{"formula": "Tl2MgPdF6", "sg": "I4/m, tetragonal", "xc": "r2SCAN+rVV10", "computed Eg [eV]": 1.86}
{"formula": "Tl2ZrBr6", "sg": "Fm-3m, cubic", "xc": "HSEsol", "computed Eg [eV]": 3.57}
{"formula": "orthorhombic barium lead oxide", "xc": "HSE06", "computed Eg [eV]": 0.50}
{"formula": "ZnScGaO4", "sg": "R3m, rhombohedral", "xc": "HSE06", "computed Eg [eV]": 4.21}
{"formula": "Sr3Fe2O5", "sg": "Immm, orthorhombic", "xc": "HSE06+D3", "computed Eg [eV]": 2.07}
{"formula": "Na2CuN", "sg": "C2/c, monoclinic", "xc": "HSE06", "computed Eg [eV]": 1.36}
{"formula": "ReAl", "sg": "P4/nmm, tetragonal", "xc": "r2SCAN", "computed Eg [eV]": 0.00}
{"formula": "KAsSe2", "sg": "Cc, monoclinic", "xc": "HSE06", "computed Eg [eV]": 2.42}
{"formula": "RaMg2Bi2", "sg": "P-3m1", "xc": "HSE06", "computed Eg [eV]": 0.85}
{"formula": "thallium magnesium trichloride", "sg": "Cmcm, orthorhombic", "xc": "r2SCAN+rVV10", "computed Eg [eV]": 3.82}
{"formula": "Cs2PtTe2", "sg": "Immm", "case": "start: HSE06", "xc": "GW (G0W0@HSE06)", "computed Eg [eV]": 2.28}
{"formula": "Ruddlesden-Popper Ba2PbO4", "sg": "I4/mmm", "xc": "HSE06 with spin-orbit coupling", "computed Eg [eV]": 2.50, "experimental value": "optical gap 1.45 eV (from a Tauc plot, at an unstated temperature, by diffuse reflectance, on a powder)"}
{"formula": "CsCuZnTe2", "sg": "I-4m2, tetragonal", "xc": "PBE", "computed Eg [eV]": 0.69}
{"formula": "Ba3Ag3Sb2As", "sg": "R32, rhombohedral", "xc": "r2SCAN", "computed Eg [eV]": 0.21}
{"formula": "ordered Hf0.5Ti0.5NBr", "sg": "Pmmn, orthorhombic", "xc": "HSE06", "computed Eg [eV]": 0.92}
{"formula": "CsCaFeTe3", "sg": "Cmcm", "xc": "HSE06", "computed Eg [eV]": 1.68}
{"formula": "Y7Sc2P", "sg": "R-3m", "xc": "r2SCAN", "computed Eg [eV]": 0.00}
{"formula": "SrRu2As2", "sg": "I4/mmm, tetragonal", "xc": "HSEsol", "computed Eg [eV]": 0.00, "experimental value": "band gap 0 eV (a metal, no gap)"}
{"formula": "Ba2SnWO6", "sg": "Fm-3m, cubic", "xc": "HSE06", "computed Eg [eV]": 1.46}
{"formula": "La2HfSe5", "sg": "Pnma, orthorhombic", "xc": "r2SCAN+rVV10", "computed Eg [eV]": 1.08}
{"formula": "LaBiOS2", "sg": "P4/nmm, tetragonal", "xc": "r2SCANh", "computed Eg [eV]": 1.40, "experimental value": "band gap 1.0 eV (tetragonal layered, CeOBiS2 type, powder, diffuse reflectance)"}
{"formula": "Cs3Sb2I6Cl3", "sg": "C2/c", "xc": "HSEsol", "computed Eg [eV]": 2.25}
{"formula": "Ba2RhH5", "sg": "Pmn2_1, orthorhombic", "xc": "DD-r2SCANH with spin-orbit coupling", "computed Eg [eV]": 1.57}
{"formula": "TaBO4", "sg": "I41/amd", "xc": "r2SCANh", "computed Eg [eV]": 4.98}
{"formula": "Cs3Cu2Br5", "sg": "Cmcm", "xc": "HSE06", "computed Eg [eV]": 3.59}
{"formula": "lithium magnesium orthosilicate", "sg": "Pc, monoclinic", "xc": "DD-r2SCANH", "computed Eg [eV]": 9.30}
{"formula": "YSI", "sg": "Pmmn, orthorhombic", "xc": "DD-r2SCANH with spin-orbit coupling", "computed Eg [eV]": 4.14}
{"formula": "Rb2TeS2", "sg": "Imm2, orthorhombic", "xc": "HSE06", "computed Eg [eV]": 1.73}
{"formula": "ordered K1.5Na0.5BeF4", "sg": "P-3m1, trigonal", "xc": "GW (G0W0@r2SCAN)", "computed Eg [eV]": 12.17}
{"formula": "vacancy-ordered double perovskite dipotassium hexabromoplatinate", "xc": "HSE06", "computed Eg [eV]": 2.00}
{"formula": "rocksalt thallium monochloride", "xc": "r2SCAN+rVV10", "computed Eg [eV]": 2.51, "experimental value": "TlCl (cubic, Pm-3m): band gap 3.2 eV"}
{"formula": "W3TeSe2S3", "sg": "P2_1, monoclinic", "xc": "HSE06", "computed Eg [eV]": 1.34}